First-principles data

- γ-InSe (R3m, #160): DD-RSH-CAM with spin-orbit coupling calculated DD-RSH-CAM minimum direct gap minus fundamental gap 0.00 eV
- lithium vanadium oxide LiV$_2$O$_5$ (Pmn2$_1$, #31): r²SCAN+U mean atomic volume 11.8 A^3/atom; vs experiment: LiV2O5 (Cmcm): volume 12.53 Å³/atom (diffraction)